| compound | symmetry | system | theory | result | observed |
|---|---|---|---|---|---|
| Ag6Cr7O14 | R-3 | - | PBE+U | unit cell dimension a 7.988 Å; length of lattice vector c 17.61 Å | - |
| Cd2SeTe | R3m | - | DFT (PBEsol) | unit cell dimension a 4.450 Å; length of lattice vector c 21.80 Å; density 5.748 g/cm^3; average nearest-neighbor distance ⟨d_NN⟩ 2.681 Å; closest interatomic contact involving cadmium 2.633 Å | - |
| Co2Sc3Si3 | Cmcm | - | DFT (PBE) | unit cell dimension a 3.929 Å; b 9.939 Å; length of lattice vector c 12.83 Å | - |
| hexagonal GeSb4Te7 | - | -0.8% isotropic strain within the (0001) plane | rVV10 | unit cell dimension a 4.343 Å; length of lattice vector c 24.15 Å; density 6.116 g/cm^3; average nearest-neighbor distance ⟨d_NN⟩ 3.064 Å; minimum first-shell distance around Sb 3.048 Å; distance from Sb to its farthest first-shell neighbor 3.241 Å | unstrained GeSb4Te7 (P-3m1): a = 4.27, c = 23.84 Å (powder, X-ray diffraction); unstrained GeSb4Te7 (trigonal, P-3m1): density = 6.503 g/cm³ (calculated from lattice parameters) |
| ordered Hf0.25Ti0.25Zr0.5O2 | I-42m | - | r2SCAN meta-GGA | unit cell dimension a 5.033 Å; length of lattice vector c 10.43 Å; density 6.745 g/cm^3; average nearest-neighbor distance ⟨d_NN⟩ 1.980 Å; minimum first-shell distance around Zr 2.052 Å; distance from Zr to its farthest first-shell neighbor 2.052 Å | - |
| Br3Cs3I3La | R3m | 1 GPa | DFT (PBEsol) | unit cell dimension a 9.164 Å; length of lattice vector c 19.91 Å; density 3.985 g/cm^3; average nearest-neighbor distance ⟨d_NN⟩ 3.155 Å; mean bond length between the La site and its 6 nearest neighbours 2.976 Å | - |
| GeN4O2Si2Ti | P1 | -1% [010] uniaxial strain | DFT (PBEsol) | unit cell dimension a 5.076 Å; b 5.435 Å; length of lattice vector c 5.518 Å; density 3.248 g/cm^3; average nearest-neighbor distance ⟨d_NN⟩ 1.710 Å; minimum first-shell distance around Ti 1.807 Å | - |
| GaP | R-3m | 8 GPa | DFT-LDA | unit cell dimension a 3.695 Å; length of lattice vector c 18.46 Å; density 4.598 g/cm^3; average nearest-neighbor distance ⟨d_NN⟩ 2.220 Å; minimum first-shell distance around Ga 2.287 Å; distance from Ga to its farthest first-shell neighbor 2.350 Å | GaP (zincblende, F-43m) at ambient pressure: density = 4.13 g/cm³ (300 K) |
| ordered Hf0.5Zr0.25Ti0.25Si | Pm | - | r2SCAN meta-GGA | unit cell dimension a 5.199 Å; b 3.741 Å; length of lattice vector c 6.824 Å; density 7.612 g/cm^3; average nearest-neighbor distance ⟨d_NN⟩ 2.555 Å; conventional unit-cell parameter β 90.30 ° | - |
| TiTa5Ru6 | P2/m | -1% biaxial strain in the (010) plane | r2SCAN meta-GGA | unit cell dimension a 5.355 Å; b 4.407 Å; length of lattice vector c 7.872 Å; density 14.01 g/cm^3; average nearest-neighbor distance ⟨d_NN⟩ 2.625 Å; minimum first-shell distance around Ru 2.557 Å | - |
| EuCo9Ge4 | I4/mcm | - | PBE+U | unit cell dimension a 7.908 Å; length of lattice vector c 11.88 Å | - |
| ordered K0.5Na0.5TaO3 | P4/mmm | - | DFT (PBEsol) | unit cell dimension a 3.965 Å; length of lattice vector c 7.928 Å; density 6.926 g/cm^3; average nearest-neighbor distance ⟨d_NN⟩ 2.141 Å | - |